IrSbAs (space group P21/c) (start: r²SCAN) was studied in G₀W₀@r²SCAN, where its minimum direct G0W0 band gap (r2SCAN starting point) equals 1.39 eV and its Eg,dir − Eg (G0W0 on r2SCAN) equals 0.08 eV.

Within Boltzmann transport at a constant relaxation time (r²SCAN's bands fitted to HSE06's, with spin-orbit coupling), NaLi3H4 (space group Cmmm) (temperature: 600, bands: hse06, doping: 20) is found to have a S (p-type, 10²⁰ cm⁻³, 600 K, constant τ) of 381 μV K⁻¹, a conductivity effective mass at a hole concentration of 10²⁰ cm⁻³ and 600 K of 0.79 m₀, a complexity factor Nv*K* at a hole doping level of 10²⁰ cm⁻³ and T = 600 K of 13.6, a p-type power factor maximised over carrier concentration at 600 K for a 10 fs scattering time of 127.3 μW/(cm K²), a maximum p-type power factor along the best axis at 600 K (τ = 10 fs) of 142.7 μW/(cm K²) and a p-type PF_best/PF_worst at 600 K and the optimal doping for the best axis of 1.2.

PaRu2P2 (space group P-3m1) was studied in PBEsol, quasi-harmonic to first order, where its PBEsol coefficient of linear thermal expansion (CLTE) at 300 K, averaged over the three axes equals 5.0 ×10⁻⁶ K⁻¹, its average linear thermal expansion coefficient from 300 to 1000 K calculated with PBEsol equals 5.6 ×10⁻⁶ K⁻¹, its Grüneisen γ (PBEsol, 300 K) equals 1.32 and its αV BT (300 K, PBEsol) equals 2.97 MPa/K.

NbMn2B4 (space group Immm) was studied in DFT-r2SCAN, where its enthalpy of formation equals -0.60 eV atom⁻¹.

KAu5Cd4 (space group P4/mmm) was studied in DFT-r2SCAN, where its volumetric mass density equals 11.63 g/cm3, its cohesive energy Ec equals 2.41 eV atom⁻¹ and its DOS at EF equals 0.26 per eV per atom.

Within DFT-PBEsol, B2 NiSi is found to have a resistivity anisotropy ρ_max/ρ_min of 1.00, a phonon contribution to the resistivity at T = 300 K along the best-conducting axis of 19.69 uOhm cm and a resistivity of a square wire of width 8 nm at 300 K of 30.8 uOhm cm.

Na2Ca6N3 (space group R-3m) was studied in DFT-r2SCAN, where its volumetric mass density equals 1.90 g/cm3, its energy above the convex hull of competing phases equals 5 meV/atom, its cohesive energy Ec equals 3.37 eV atom⁻¹ and its DOS at EF equals 0.30 per eV per atom.

ZrVO3(PO4) (space group P-3) was studied in DFT-r2SCAN, where its ε(0) equals 10.6.

Within an optimally tuned hybrid (PBE-based, with a spin-orbit correction), BiSbF6 (space group Pm) is found to have a computed difference between the minimum direct gap and the fundamental gap with the optimally tuned hybrid functional of 0.19 eV.

CsAgTe (space group P4/nmm) was studied in DFT-r2SCAN, where its high-frequency dielectric constant ε∞ (r2SCAN) equals 6.00.

Within DFT-r2SCAN, Sr2Cu2O5 (space group Pbam) (remark: only rough, in a semimetal) is found to have a middle principal plasma frequency normalised by the highest of 0.51.

NaNO3 (space group R3m) was studied in DFT-r2SCAN, where its ion-clamped dielectric constant equals 2.27, its wavenumber of the lowest optical phonon at the Γ point equals -94 cm^-1 and its top of the phonon spectrum at Γ with the LO–TO correction applied equals 1493 cm^-1.

K3Na(SO4)2 (space group P-3m1) was studied in DFT-r2SCAN, where its mean atomic volume equals 14.4 A^3/atom. Experimentally, K3Na(SO4)2 (P-3m1) has a volume of 14.59 Å³/atom (diffraction).

Within r²SCAN+rVV10, InRhF6 (space group R-3) is found to have a total magnetic moment per atom of 0.00 μB per atom.

LiZnI5 (space group P2) was studied in DFT-r2SCAN, where its mean atomic volume equals 43.8 A^3/atom.

Within DFT-r2SCAN, Hf3ZrH4 (space group Cmmm) is found to have a highest zone-centre vibrational wavenumber excluding the longitudinal-optical (LO) shift of 1353 cm^-1, a minimum optical vibrational frequency of 97 cm^-1 and an in-phase vibration frequency of H and its periodic replicas of 1275 cm^-1.